Computed values

DFT-PBE gives a MoTi3N2(010) slab (Imm2) (6.3 Å thick film) a near-Fermi-level density of states (DOS, window half-width ≈ 0.2 eV) of 1.033 states/eV per atom.
DFT-PBE gives P substituting for S (next to 1 Nb and 2 W) in a sheet of NbWS4 (12.5% P) a near-Fermi-level density of states (DOS, window half-width ≈ 0.4 eV) of 0.538 states/eV per atom.
r²SCAN+D3(BJ) predicts that a neutral W vacancy (site 3 of 4) in W2SeTe3 (Pm) (24-atom cell) has a near-Fermi-level density of states (DOS, window half-width ≈ 0.4 eV) of 0.384 states/eV per atom.
MACE-MPA-0 (machine-learned potential) gives NbTaP2O10 (P4mm) a compression modulus of 101 GPa.
DFT-PBE predicts that cadmium replacing lithium in AlLiK2H6 (R-3m) (1-in-4 replacement) has a calculated E_gap (HOMO-LUMO) of 0.000 eV.
r²SCAN+D4 predicts that a neutral silicon vacancy defect in trigonal BaSi2 (P-3m1) (supercell of 54 atoms) has a near-Fermi-level density of states (DOS, window half-width ≈ 0.4 eV) of 0.320 states/eV per atom.
DFT-PBEsol gives a MnCdTe2(11-20) slab (P-3m1) (8.3 Å thick film) an E_vac − EF of 4.9 eV.
PBE+D3(BJ) gives Hf2TiSnS8 (Pm) an atomic volume of 21 Å3/atom.
DFT-PBEsol gives a wolframite-type TaInO4(010) slab (5.8 Å thick film) an ionisation energy of 7.2 eV.
DFT-PBE predicts that Li4GeO4 (Cmcm) has a formation energy from the elements of -2.0 eV per atom.
PET-MAD-S 1.6 (machine-learned potential) predicts that the (100) surface of InAl2As3 (I-4m2) (8.2 Å film) has a γ_surf of 0.7 J/m^2.
DFT-r2SCAN predicts that Ti7HfN4 (Amm2) has a near-Fermi-level density of states (DOS, window half-width ≈ 0.4 eV) of 0.463 states/eV per atom.
revPBE+D3(BJ) predicts that a two-dimensional crystal of CdCl2 (R-3m) (3-layer) has an ionisation energy of 7.9 eV.
rSCAN predicts that the (010) surface of Ga3AlPAs3 (Cm) (9.9 Å film) has an ionisation energy of 5.5 eV.
DFT-PBEsol gives a neutral H interstitial in RuCuAl4 (R-3m) (24-atom cell) a near-Fermi-level density of states (DOS, window half-width ≈ 0.4 eV) of 0.374 states/eV per atom.
DFT (LDA) gives a neutral indium vacancy defect (site 2 of 4) in Ga3In4As7 (Cm) (pure-element reservoirs, 42-atom supercell) (remark: doubtful: it includes the strain energy of another functional's geometry) an E_form of 3.2 eV.
DFT-r2SCAN predicts that α-Al2O3 has a calculated width of the largest electronic gap close to EF of 7.138 eV and a calculated E_gap (HOMO-LUMO) of 7.138 eV. Experimentally, it has a band gap of 8.8 eV (α, direct).
DFT-PBEsol predicts that a γ-Y2Si2O7(010) slab (P2_1/c) (5.4 Å thick film) has an ionisation energy of 6.2 eV.
LDA (VWN) gives a two-dimensional crystal of BN (P-6m2) (2-layer) a calculated band-gap energy of 4.3 eV. In experiments on BN (P-6m2), the optical gap is 5.83 eV (film, 1 layer, UV-vis absorption).
DFT-PBE gives a Cd4MgTe5(100) slab (Imm2) (7.0 Å thick film) an ionisation energy of 5.4 eV.
DFT-PBE predicts that the (001) face of stishovite (SiO2) (P4_2/mnm) (5.3 Å thick film) has a conduction band minimum below the vacuum level of 3.5 eV. Experimentally, SiO2 (phase not stated) has an electron affinity of 0.9 eV.
PBE+D3(BJ) predicts that SnSSe (P21/m) has an atomic volume of 24 Å3/atom.
DFT-PBE gives a C11b MoSi2(001) slab (15.6 Å thick film) a near-Fermi-level density of states (DOS, window half-width ≈ 0.2 eV) of 0.255 states/eV per atom.
r²SCAN+D3(BJ) gives the (110) face of beta-brass (ZnCu) (Pm-3m) (6.3 Å thick film) a calculated band-gap energy of 0.0 eV. Experiment gives bulk ZnCu (Pm-3m) a band gap of 0 eV (metallic, no gap).
DFT (LDA) gives Al2In3P4As (R3m) a compression modulus of 75 GPa.
DFT-PBEsol gives Al2RhRu3Ti2 (P4/mmm) a unit cell dimension a of 3.035 Å and a c-axis length of 11.99 Å.
HSE06@PBE gives a two-dimensional crystal of HgSO4 a calculated E_gap (HOMO-LUMO) of 4.016 eV.
PET-MAD-S 1.6+D3(BJ) (machine-learned potential) predicts that a β-Ge3N4(0001) slab (4.7 Å thick film) has a γ_surf of 2.5 J/m^2.
DFT-PBE predicts that the (11-20) surface of Nb2CN (R-3m) (9.4 Å film) (remark: doubtful: it includes the strain energy of another functional's geometry) has a γ_surf of 2.6 J/m^2.
DFT-PBEsol gives a neutral magnesium vacancy defect in LaMg4Ba (F-43m) (pure-element reservoirs, 24-atom supercell) an E_form of 1.1 eV.
DFT-r2SCAN predicts that the (001) surface of Ta2C (Fd-3m) (4.4 Å film) has an E_vac − EF of 4.0 eV.
PET-OMAD-S (machine-learned potential) gives zinc-blende HfC an atomic volume of 16 Å3/atom.